Simulation summary

Compound  Space group  Method  Remark  Result  lab value
calcium scandium silicate  Ia3̄d  r²SCAN  -  net moment 0.00 μB per atom  -
ScBi3  R-3m  r²SCAN+rVV10  -  volume 30.5 Å³ per atom  -
MnFeSi  P-3m1  r²SCAN  -  density 6.57 g/cm³; cohesive energy 4.45 eV/atom; states at Fermi level 0.447 per eV per atom  -
AcScO3  R-3c  r²SCAN  without LO-TO splitting  top optical phonon 699 cm⁻¹  -
ScCuCd  P-62m  anisotropic Eliashberg theory in r²SCAN  -  superconducting temperature by anisotropic Eliashberg theory in r2SCAN 0.7 K  -
Hg2 Tm1 Zn1  Fm3̄m  GGA-PBEsol  4f moments left out  net moment 0.00 μB per atom  -
Cd1 H1 I1 S1  Pmn2₁  r²SCAN  -  hydrostatic piezoelectric coefficient 75.1 pC/N; least principal strain coefficient in a field along the polar axis -28.0 pC/N; largest piezoelectric shear coefficient 103.3 pC/N; largest coupling of a shear thickness vibration 26.2 %  -
Ca1 I1 Li1 Te1  P4/mmm  HSE06  -  calculated least direct gap 2.99 eV  -
Ba1 Cu2 Se2  Pnma  HSE06  -  calculated least direct gap 1.69 eV  band gap = 1.8 eV (powder, 295 K, diffuse reflectance)
Ni2 Pr1 Si2  I4/mmm  r²SCAN  4f moments left out  net moment 0.00 μB per atom  -
K2 Se2 Te1  Pmmn  r²SCAN  -  density 3.75 g/cm³; energy above competing phases 15 meV/atom; cohesive energy 2.76 eV/atom  -
sodium hexachlorohafnate  P3̄1m  r²SCAN+rVV10  -  volume 25.9 Å³ per atom  -
Al2 Mg1 S2 Te2  P3̄m1  r²SCAN  -  energy of formation -1.05 eV per atom  -
K3 P11  R32  HSE06 with spin-orbit coupling  -  calculated band gap 2.56 eV  -
Ag1 Bi1 Cd1 F6  P6̄  r²SCAN+rVV10  -  volume 12.8 Å³ per atom  -
titanium azide trichloride  P1̄  r²SCAN+D4  -  net moment 0.00 μB per atom  -